Cs3Sb2(NO3)3F6 (C2/c): calculated and measured properties

### Volume
| source | value | notes |
|---|---|---|
| r²SCAN | 18.11 Å³/atom | calculated |
| measured | 18.16 Å³/atom | diffraction |